Computed values

With r2SCAN meta-GGA, we obtain for BeP2O6 (P43212) a volume per atom of 11.7 Å3/atom. As measured, BeP2O6 (P21/c) has a volume of 11.51 Å³/atom (diffraction).

Calculations on LiLu3Co2C3 (Cccm) with r2SCAN meta-GGA yield a volume per atom of 14.6 Å3/atom.

With DFT (PBE), we obtain for elpasolite Rb2KYF6 (Fm-3m) a volume per atom of 21.3 Å3/atom.

Calculations on K2Ni3O4 (Fddd) with r2SCAN+rVV10 yield a volume per atom of 13.8 Å3/atom.

Calculations on KPtIn4 (P4/mmm) with r2SCAN meta-GGA yield a volume per atom of 31.4 Å3/atom.

Calculations on EuSiF6 (R-3m) with r2SCAN meta-GGA yield a volume per atom of 11.7 Å3/atom.

Calculations on CuScS2 (R-3m) with r2SCAN+rVV10 yield a volume per atom of 16.8 Å3/atom. Experimentally, CuScS2 (P3m1) has a volume of 18.40 Å³/atom (diffraction).

Calculations on NaAgCdSe2 (P3m1) with r2SCAN meta-GGA yield a volume per atom of 24.2 Å3/atom.